Calculated properties

Crystal & Symmetry & System & experimental value & Theory & Remark & Result \\
\hline
tetragonal NaLa5Te8 & I-4, tetragonal & - & - & DFT-HSE06 & - & lattice contribution to the thermal conductivity at 300 K, maximum over all directions (Boltzmann transport, HSE06) 1.01 W/m-K \\
orthorhombic Cr2SnSeO8 & Cmmm, orthorhombic & temperature: 300 & - & DFT-HSE06 & without scattering by spins & lattice contribution to the thermal conductivity at 300 K, maximum over all directions (Boltzmann transport, HSE06) 41.38 W/m-K; orientation-averaged phonon thermal conductivity at 300 K excluding phonon-isotope scattering (BTE with the HSE06 hybrid functional) 32.28 W/m-K; lattice contribution to the a-axis thermal conductivity at 300 K (HSE06 + BTE) 32.20 W/m-K; BTE-calculated LTC along the b axis at 300 K using HSE06 20.06 W/m-K; lattice part of the thermal conductivity parallel to c at 300 K (Boltzmann transport theory, HSE06 hybrid DFT) 41.38 W/m-K \\
tetragonal CuCd2InS4 & I-42m, tetragonal & - & - & DFT-HSE06 & - & lattice contribution to the thermal conductivity at 300 K, maximum over all directions (Boltzmann transport, HSE06) 8.34 W/m-K \\
orthorhombic ZnInAsSe & Pmn21, orthorhombic & temperature: 300, grain: 20 & - & DFT-HSE06 & - & lattice contribution to the thermal conductivity at 300 K, maximum over all directions (Boltzmann transport, HSE06) 10.45 W/m-K; orientation-averaged phonon thermal conductivity at 300 K excluding phonon-isotope scattering (BTE with the HSE06 hybrid functional) 10.33 W/m-K; relative weight of the four-phonon channel in the scattering of phonons that carry heat, from HSE06-based Boltzmann transport at 300 K 11.9 %; Λ at κ_cum/κL = 0.5 (HSE06 phonon BTE, 300 K) 159.1 nm; lattice contribution to the a-axis thermal conductivity at 300 K (HSE06 + BTE) 10.45 W/m-K; BTE-calculated LTC along the b axis at 300 K using HSE06 10.34 W/m-K \\
trigonal Ca4Bi2O9 & P-3c1, trigonal & temperature: 300 & - & DFT-HSE06 & - & lattice contribution to the thermal conductivity at 300 K, maximum over all directions (Boltzmann transport, HSE06) 5.68 W/m-K; orientation-averaged phonon thermal conductivity at 300 K excluding phonon-isotope scattering (BTE with the HSE06 hybrid functional) 5.49 W/m-K; relative weight of the four-phonon channel in the scattering of phonons that carry heat, from HSE06-based Boltzmann transport at 300 K 3.4 %; Λ at κ_cum/κL = 0.5 (HSE06 phonon BTE, 300 K) 71.7 nm; lattice contribution to the a-axis thermal conductivity at 300 K (HSE06 + BTE) 5.68 W/m-K; BTE-calculated LTC along the b axis at 300 K using HSE06 5.68 W/m-K \\
MgO & - & temperature: 300 & thermal conductivity = 60 W/(m K) (295 K) & DFT-HSE06 & - & lattice contribution to the thermal conductivity at 300 K, maximum over all directions (Boltzmann transport, HSE06) 54.22 W/m-K; orientation-averaged phonon thermal conductivity at 300 K excluding phonon-isotope scattering (BTE with the HSE06 hybrid functional) 60.91 W/m-K; relative weight of the four-phonon channel in the scattering of phonons that carry heat, from HSE06-based Boltzmann transport at 300 K 10.7 %; Λ at κ_cum/κL = 0.5 (HSE06 phonon BTE, 300 K) 41.1 nm; lattice contribution to the a-axis thermal conductivity at 300 K (HSE06 + BTE) 54.22 W/m-K; BTE-calculated LTC along the b axis at 300 K using HSE06 54.22 W/m-K \\
BZT (Ba3ZnTa2O9) & - & temperature: 300 & thermal conductivity = 3.9 W/(m K) (complex perovskite, ceramic) & DFT-HSE06 & - & lattice contribution to the thermal conductivity at 300 K, maximum over all directions (Boltzmann transport, HSE06) 4.55 W/m-K; orientation-averaged phonon thermal conductivity at 300 K excluding phonon-isotope scattering (BTE with the HSE06 hybrid functional) 4.29 W/m-K; relative weight of the four-phonon channel in the scattering of phonons that carry heat, from HSE06-based Boltzmann transport at 300 K 9.2 %; Λ at κ_cum/κL = 0.5 (HSE06 phonon BTE, 300 K) 8.5 nm; lattice contribution to the a-axis thermal conductivity at 300 K (HSE06 + BTE) 4.55 W/m-K; BTE-calculated LTC along the b axis at 300 K using HSE06 4.55 W/m-K \\
tetragonal AgZn2GaSe4 & I-42m, tetragonal & - & - & DFT-HSE06 & - & lattice contribution to the thermal conductivity at 300 K, maximum over all directions (Boltzmann transport, HSE06) 3.62 W/m-K \\
ilmenite NaSbO3 & R-3 & temperature: 300 & - & DFT-HSE06 & - & lattice contribution to the thermal conductivity at 300 K, maximum over all directions (Boltzmann transport, HSE06) 12.28 W/m-K; orientation-averaged phonon thermal conductivity at 300 K excluding phonon-isotope scattering (BTE with the HSE06 hybrid functional) 9.22 W/m-K; relative weight of the four-phonon channel in the scattering of phonons that carry heat, from HSE06-based Boltzmann transport at 300 K 8.5 %; Λ at κ_cum/κL = 0.5 (HSE06 phonon BTE, 300 K) 42.9 nm; lattice contribution to the a-axis thermal conductivity at 300 K (HSE06 + BTE) 12.28 W/m-K; BTE-calculated LTC along the b axis at 300 K using HSE06 12.28 W/m-K \\
tetragonal AgCd2GaO4 & I-42m, tetragonal & temperature: 300 & - & DFT-HSE06 & - & lattice contribution to the thermal conductivity at 300 K, maximum over all directions (Boltzmann transport, HSE06) 2.50 W/m-K; orientation-averaged phonon thermal conductivity at 300 K excluding phonon-isotope scattering (BTE with the HSE06 hybrid functional) 2.22 W/m-K; relative weight of the four-phonon channel in the scattering of phonons that carry heat, from HSE06-based Boltzmann transport at 300 K 32.0 %; Λ at κ_cum/κL = 0.5 (HSE06 phonon BTE, 300 K) 14.1 nm; lattice contribution to the a-axis thermal conductivity at 300 K (HSE06 + BTE) 2.06 W/m-K; BTE-calculated LTC along the b axis at 300 K using HSE06 2.06 W/m-K \\
hexagonal Bi2Si3O9 & P63/m, hexagonal & - & - & DFT-HSE06 & - & lattice contribution to the thermal conductivity at 300 K, maximum over all directions (Boltzmann transport, HSE06) 2.79 W/m-K \\
monoclinic NaCaSiO3(OH) & P21, monoclinic & - & - & DFT-HSE06 & - & lattice contribution to the thermal conductivity at 300 K, maximum over all directions (Boltzmann transport, HSE06) 3.81 W/m-K \\
orthorhombic PtVO4 & Cmmm, orthorhombic & temperature: 300 & - & DFT-HSE06 & without scattering by spins & lattice contribution to the thermal conductivity at 300 K, maximum over all directions (Boltzmann transport, HSE06) 77.17 W/m-K; orientation-averaged phonon thermal conductivity at 300 K excluding phonon-isotope scattering (BTE with the HSE06 hybrid functional) 48.38 W/m-K; lattice contribution to the a-axis thermal conductivity at 300 K (HSE06 + BTE) 35.21 W/m-K; BTE-calculated LTC along the b axis at 300 K using HSE06 31.83 W/m-K; lattice part of the thermal conductivity parallel to c at 300 K (Boltzmann transport theory, HSE06 hybrid DFT) 77.17 W/m-K \\
triclinic RuMo2Se4 & P-1, triclinic & temperature: 300 & - & DFT-HSE06 & - & lattice contribution to the thermal conductivity at 300 K, maximum over all directions (Boltzmann transport, HSE06) 10.80 W/m-K; orientation-averaged phonon thermal conductivity at 300 K excluding phonon-isotope scattering (BTE with the HSE06 hybrid functional) 10.13 W/m-K; relative weight of the four-phonon channel in the scattering of phonons that carry heat, from HSE06-based Boltzmann transport at 300 K 2.0 %; Λ at κ_cum/κL = 0.5 (HSE06 phonon BTE, 300 K) 165.2 nm; lattice contribution to the a-axis thermal conductivity at 300 K (HSE06 + BTE) 10.35 W/m-K; BTE-calculated LTC along the b axis at 300 K using HSE06 10.35 W/m-K \\
tetragonal ordered Mg0.75Zn0.25Te & I-42m, tetragonal & temperature: 300, grain: 20 & - & DFT-HSE06 & - & lattice contribution to the thermal conductivity at 300 K, maximum over all directions (Boltzmann transport, HSE06) 12.09 W/m-K; orientation-averaged phonon thermal conductivity at 300 K excluding phonon-isotope scattering (BTE with the HSE06 hybrid functional) 12.46 W/m-K; relative weight of the four-phonon channel in the scattering of phonons that carry heat, from HSE06-based Boltzmann transport at 300 K 17.5 %; Λ at κ_cum/κL = 0.5 (HSE06 phonon BTE, 300 K) 243.1 nm; lattice contribution to the a-axis thermal conductivity at 300 K (HSE06 + BTE) 12.09 W/m-K; BTE-calculated LTC along the b axis at 300 K using HSE06 12.09 W/m-K \\
orthorhombic Mg2ZnO3 & Immm, orthorhombic & temperature: 300 & - & DFT-HSE06 & - & lattice contribution to the thermal conductivity at 300 K, maximum over all directions (Boltzmann transport, HSE06) 18.81 W/m-K; orientation-averaged phonon thermal conductivity at 300 K excluding phonon-isotope scattering (BTE with the HSE06 hybrid functional) 17.08 W/m-K; relative weight of the four-phonon channel in the scattering of phonons that carry heat, from HSE06-based Boltzmann transport at 300 K 9.7 %; Λ at κ_cum/κL = 0.5 (HSE06 phonon BTE, 300 K) 195.7 nm; lattice contribution to the a-axis thermal conductivity at 300 K (HSE06 + BTE) 18.81 W/m-K; BTE-calculated LTC along the b axis at 300 K using HSE06 15.15 W/m-K \\